{"formula": "SO3", "sg": "P21/c", "case": "+2% biaxial strain in the (010) plane", "xc": "HSE06+D3(BJ)", "volume [Å³/atom]": 13.8, "expt.": "unstrained SO3 (P21/c): volume = 13.78 Å³/atom (diffraction)"}
{"formula": "YBiCu2O4", "sg": "P-3m1, trigonal", "case": "1:1 superlattice", "xc": "WC", "volume [Å³/atom]": 16.1}
{"formula": "Mg3ZrSc2Pd6", "sg": "Immm, orthorhombic", "xc": "PET-OMAD-S (machine-learned potential)", "volume [Å³/atom]": 16.7}
{"formula": "Al4Pt2GaGe", "sg": "P-6m2", "xc": "SevenNet-l3i5 (machine-learned potential)", "volume [Å³/atom]": 16.7}